Within r²SCAN, Ba4InSbO8 (Cmmm) is found to have a pressure dependence ∂ν_i/∂P of the highest-frequency vibration of 10.1 cm-1/GPa, a mode Grüneisen parameter of the highest-frequency phonon of 1.49, a minimum mode Grüneisen parameter γ_min (ω ≥ 50 cm-1) of 0.21 and a B_0 of 105 GPa.
Holes in the valence band of InSiTe₃ (C2/m, #12) was studied in r2SCAN+SOC (remark: The undoped crystal's own electrons and holes change the coefficient by 10 μV/K or more up to 10¹⁸ per cm³ at 600 K and up to 10¹⁹ at 900 K, and the second set's often at heavier doping and lower temperature too. Those values, of which some even have their sign reversed, hang on the gap, and on giving electrons and holes the same relaxation time. r2SCAN usually makes a gap too narrow. HSE06 gives these bands a gap of 0.91 eV), where its (PF/τ)_max (300 K) equals 11 ×10¹⁰ W/(m K² s), its (PF/τ)_max (600 K) equals 23 ×10¹⁰ W/(m K² s) and its (PF/τ)_max (900 K) equals 30 ×10¹⁰ W/(m K² s).
Within r²SCAN, SiPN₃ (Cc, #9) is found to have a silicon phonon band centre of 547 cm⁻¹, a phosphorus phonon band centre of 579 cm⁻¹ and a nitrogen phonon band centre of 679 cm⁻¹.
Bi₄O₃(BO₃)₂ (P2₁/c, #14) was studied in r²SCAN, where its Bi RMS displacement per axis at 0 K equals 0.032 Å, its B RMS displacement per axis at 0 K equals 0.056 Å and its O RMS displacement per axis at 0 K equals 0.063 Å.
Free carriers (electrons) in NaCl-type erbium antimonide was studied in r2SCAN+SOC (remark: The undoped crystal's own electrons and holes change the coefficient by 10 μV/K or more up to 10²⁰ per cm³ at 300 K, up to 10²¹ at 600 K and up to 10²¹ at 900 K, and the second set's often at heavier doping and lower temperature too. Those values hang on the overlap, and on giving electrons and holes the same relaxation time. r2SCAN can close a real gap. In the DFT code and without spin-orbit coupling, HSE06 gives these bands no gap), where its thermopower at 900 K for a doping level of 1e+18 cm⁻³ equals -18 uV/K, its thermopower at 900 K for a doping level of 1e+19 cm⁻³ equals -18 uV/K, its thermopower at 900 K for a doping level of 1e+20 cm⁻³ equals -20 uV/K and its thermopower at 900 K for a doping level of 1e+21 cm⁻³ equals -27 uV/K.
Holes in the valence band of ScInS₂ (R3m, #160) was studied in r2SCAN+SOC (remark: The undoped crystal's own electrons and holes change the coefficient by 10 μV/K or more up to 10¹⁸ per cm³ at 600 K and up to 10¹⁹ at 900 K, and the second set's often at heavier doping and lower temperature too. Those values hang on the gap, and on giving electrons and holes the same relaxation time. r2SCAN usually makes a gap too narrow. HSE06 gives these bands a gap of 0.88 eV), where its thermopower at 900 K for a doping level of 1e+18 cm⁻³ equals 78 uV/K, its thermopower at 900 K for a doping level of 1e+19 cm⁻³ equals 256 uV/K and its thermopower at 900 K for a doping level of 1e+20 cm⁻³ equals 152 uV/K.
Within r²SCAN, Cu₃NbTeSe₃ (R3m, #160) is found to have an ω_max of 319 cm⁻¹, a highest LO phonon frequency at Γ of 317 cm⁻¹, a phonon band center of 153 cm⁻¹, a Θ_D from the first moment of the phonon DOS of 293 K, a maximum phonon gap of 63 cm⁻¹ and a zero-point energy of 28.4 meV per atom.
Within r2SCAN+SOC, holes in the valence band of Y₂SnSe₄ (C2/m, #12) (remark: The undoped crystal's own electrons and holes change the coefficient by 10 μV/K or more up to 10¹⁸ per cm³ at 900 K, and the second set's often at heavier doping and lower temperature too. Those values hang on the gap, and on giving electrons and holes the same relaxation time. r2SCAN usually makes a gap too narrow. HSE06 gives these bands a gap of 1.20 eV) is found to have a thermopower at 900 K for a doping level of 1e+18 cm⁻³ of 418 uV/K, a thermopower at 900 K for a doping level of 1e+19 cm⁻³ of 389 uV/K, a thermopower at 900 K for a doping level of 1e+20 cm⁻³ of 205 uV/K and a thermopower at 900 K for a doping level of 1e+21 cm⁻³ of 76 uV/K.
potassium chlorate (Pnma, #62) was studied in r²SCAN (remark: without LO-TO splitting), where its ω_max(Γ) equals 1006 cm⁻¹. In experiments on KClO3 (P21/m), the highest zone-centre phonon is 982 cm⁻¹ (Raman).
Within HSE06+SOC, Ba2GaGeN (P21/m) is found to have an intrinsic carrier concentration at 300 K of 1.7e+16 cm^-3, an intrinsic carrier concentration at 600 K of 1.8e+18 cm^-3 and an intrinsic carrier concentration at 900 K of 1.1e+19 cm^-3.
Within r²SCAN, Ag2AlBSe4 (I-4) is found to have a Kurtz–Perry effective second-harmonic generation coefficient d_KP of 14.1 pm/V, a maximum second-order NLO coefficient d for co-polarized fundamental and SH waves of 19.3 pm/V and a Miller's delta of 0.065 pm/V.
half-Heusler ScNiSb was studied in r²SCAN (remark: signs depend on the cell's orientation), where its frequency-doubling coefficient d14 equals -144 pm/V.
Cu₂InGaS₄ (I4̄2m, #121) was studied in r²SCAN, where its frequency of the most intense IR-active phonon equals 241 cm⁻¹, its highest infrared intensity among the vibrational modes equals 533 km/mol, its ΣI_IR equals 1905 km/mol and its frequency of the highest polar LO mode equals 364 cm⁻¹.
Within r²SCAN, Sr₃CaSn₄O₁₂ (Pm, #6) (for T = 600 K) is found to have a median mean free path of heat carriers of 18 nm, a median v_g of heat-carrying phonons of 3.4 km s⁻¹ and a median relaxation time τ of the heat carriers of 4.3 ps.
Within r²SCAN, ZrNbP (Pnma, #62) is found to have an atomic volume of 17.1 A^3/atom. When it is measured, the volume is 17.08 Å³/atom (diffraction).
chalcopyrite copper gallium sulfide was studied in r²SCAN, where its frequency of the highest polar LO mode equals 390 cm⁻¹.